DFT results

Compound	Space group	Functional	Cell volume per atom [Å³/atom]	lab value
CuSO4·H2O	P-1	r2SCAN+U+rVV10	9.6	volume 9.69 Å³/atom (100 K, diffraction)
C4H9Br3FMnN	P2_1	r2SCAN+rVV10	11.9	-
Y6GeC2S3	C2/m	DFT-r2SCAN	20.6	-
Mg6Pd5Au intermetallic	Cmmm	DFT-r2SCAN	16.0	-
Ca2Ag15In2 intermetallic	R-3m	DFT-r2SCAN	20.0	-
calcium cadmium chloride (CaCd5Cl12)	C2/m	r2SCAN+rVV10	25.1	-
TiRh2Al3 intermetallic	P4/mmm	DFT-r2SCAN	14.2	-
TlMgSbI6	P312	r2SCAN+rVV10	41.3	-
Y8RhZn2 intermetallic	C2/m	DFT-r2SCAN	26.7	-
Ru2Rh3 intermetallic	C2/m	DFT-r2SCAN	13.6	-
strontium copper fluoride (SrCu7F12)	Im-3	DFT-r2SCAN	11.9	-
Mg3IrZn2	P2/m	DFT-r2SCAN	16.1	-
NpNi2	Fd-3m	DFT-r2SCAN	14.9	volume 14.90 Å³/atom (diffraction)
cerium plutonium sulfide (Ce4PuS10)	I4/m	DFT-r2SCAN	23.3	-
Sr2ScAg3Sn4 intermetallic	P-4m2	DFT-r2SCAN	26.2	-
beta-MoSi2	P6_222	DFT-r2SCAN	13.3	MoSi2 (I4/mmm): volume 13.42 Å³/atom (diffraction)